Computed values

BaBiGaO4 (space group P2_1/m); r2SCAN meta-GGA (remark: without LO-TO splitting); highest zone-center phonon frequency: 679 cm-1
astrakhanite-type Na2Cd(SO4)2·4H2O; r2SCAN meta-GGA (remark: without LO-TO splitting); highest zone-center phonon frequency: 3514 cm-1
La2MoO6 (space group P2_1/c); r2SCAN meta-GGA (remark: without LO-TO splitting); highest zone-center phonon frequency: 756 cm-1
Mn2CoSn (space group Imm2); r2SCAN meta-GGA (remark: without LO-TO splitting); highest zone-center phonon frequency: 254 cm-1
Ba2CaWO6 (space group Fm-3m); r2SCAN meta-GGA (remark: has imaginary modes; without LO-TO splitting); highest zone-center phonon frequency: 840 cm-1; vs experimental value: highest zone-centre phonon 838 cm⁻¹ (powder, Raman)
LiTaF6 (space group R-3); r2SCAN meta-GGA (remark: without LO-TO splitting); highest zone-center phonon frequency: 703 cm-1
Cs2Ba2(CO3)3 (space group I2_13); r2SCAN meta-GGA (remark: without LO-TO splitting); highest zone-center phonon frequency: 1472 cm-1
BaAgScTe2Se (space group Cmcm); r2SCAN+rVV10 (remark: has imaginary modes; without LO-TO splitting); highest zone-center phonon frequency: 219 cm-1